DFT results

AuAgBa<sub>2</sub>P<sub>2</sub> [P-6m2, hexagonal] / PET-OMat-S (machine-learned potential) (remark: without LO-TO splitting) / top zone-centre optical mode 203 cm^-1
AlGa<sub>5</sub>As<sub>4</sub>Sb<sub>2</sub> [P3m1, trigonal] / PET-OMAD-S (machine-learned potential) / E<sub>form</sub> -0.23 eV/atom
GaInNAs [R3m, rhombohedral] / MACE-MPA-0 (machine-learned potential) / lowest optical-branch frequency at the BZ center (negative for an imaginary mode) 35.56 cm^-1
BaMg2Sb2O8 [R-3] / DFT-PBEsol / E<sub>form</sub> -2.02 eV/atom
SrF2 [Pnma] / LAK / computed energy gap 8.12 eV
PbHg3ZnTe5 [R3m] / optB86b-vdW+U (remark: doubtful: the gap is so narrow that the bands may be crossed or inverted) / computed E<sub>g</sub> (direct) 0.094 eV
Li2NaInI4 [P2/m] / PET-MAD-S 1.6 (machine-learned potential) / bulk elastic modulus 18 GPa
KInTe2 [I-4m2] / evGW0@r2SCAN / computed E<sub>g</sub> (direct) 2.083 eV
GaInZn<sub>2</sub>Sr [I4mm, tetragonal] / PET-MAD-S 1.6 (machine-learned potential) / elastic stiffness coefficient c<sub>44</sub> 17.85 GPa / VRH Poisson's ratio 0.314 / longitudinal wave velocity of the polycrystalline aggregate 3.688 km s⁻¹ / v<sub>t</sub> (polycrystal) 1.921 km s⁻¹ / Θ<sub>D</sub> (elastic) 228.3 K
pirquitasite (SnZnAg<sub>2</sub>S<sub>4</sub>) [I-4, tetragonal], P = 8 GPa / hybrid DFT (HSE06) (remark: without LO-TO splitting) / top zone-centre optical mode 393 cm^-1
MgZn2S3 [P3m1], at 1 GPa / DFT (LDA) / cell volume per atom 19.8 Å^3/atom
Al<sub>2</sub>InN<sub>3</sub> [P3m1, trigonal], uniaxial [0001] strain of +2%, laterally clamped / DFT-PBEsol / energy difference ΔE with respect to the unstrained lattice 5.453 meV atom⁻¹ / σ<sub>uniaxial</sub> (tensile > 0) 7.354 GPa
CrSi<sub>2</sub> [Fddd, orthorhombic], (001) plane strained biaxially by +2% / rev-vdW-DF2 / lowest optical-branch frequency at the BZ center (negative for an imaginary mode) 169.8 cm^-1
CuHf [P4/nmm, tetragonal], constrained to the HfPd lattice / WC / N(E) within ~0.2 eV of E<sub>F</sub> 0.574 states/eV per atom / average electron speed at the Fermi level 4.375 10⁵ m/s
Ga<sub>2</sub>LuYTe<sub>6</sub> [Cm, monoclinic] / vdW-DF-cx (remark: doubtful: it includes the strain energy of another functional's geometry) / E<sub>form</sub> -0.78 eV/atom
ramsdellite TiO<sub>2</sub>, P = 20 GPa / DFT (LDA) / cell volume per atom 8.5 Å^3/atom [measured: TiO2 (Pnma) at ambient pressure: volume = 11.43 Å³/atom (diffraction)]
Ga<sub>2</sub>Cs<sub>2</sub>SeTe<sub>3</sub> [C2, monoclinic] / hybrid DFT (HSE06) / computed E<sub>g</sub> (direct) 2.172 eV
Ti<sub>5</sub>NbC<sub>6</sub> [P-3m1, trigonal], uniaxial [0001] strain of +3%, laterally clamped / DFT (r2SCAN) / N(E) within ~0.4 eV of E<sub>F</sub> 0.210 states/eV per atom / energy difference ΔE with respect to the unstrained lattice 15.07 meV atom⁻¹ / σ<sub>uniaxial</sub> (tensile > 0) 15.17 GPa
Al<sub>3</sub>Zn<sub>3</sub>Ag<sub>2</sub> [R32, rhombohedral] / DFT (LDA) / cell volume per atom 15.1 Å^3/atom
Sc<sub>4</sub>CSe<sub>3</sub> [Cmmm, orthorhombic] / DFT-PBEsol / cell volume per atom 17.8 Å^3/atom
ZrYP [Fmmm, orthorhombic] / hybrid DFT (HSE06) / computed energy gap 0.00 eV
HfSr<sub>2</sub>S<sub>4</sub> [Pbam, orthorhombic], uniaxial [010] strain of +1%, laterally clamped / DFT (r2SCAN) / average distance from each atom to its closest neighbor 2.665 angstrom / minimum first-shell distance around S 2.512 angstrom / longest center-to-vertex distance in the S coordination polyhedron 2.638 angstrom
SnMgPb<sub>2</sub>Se<sub>4</sub> [P2/m, monoclinic] / B1WC / cell volume per atom 25.6 Å^3/atom
Mo<sub>2</sub>WTiSi<sub>8</sub> [Pmmm, orthorhombic] / HSEsol / N(E) within ~0.4 eV of E<sub>F</sub> 0.182 states/eV per atom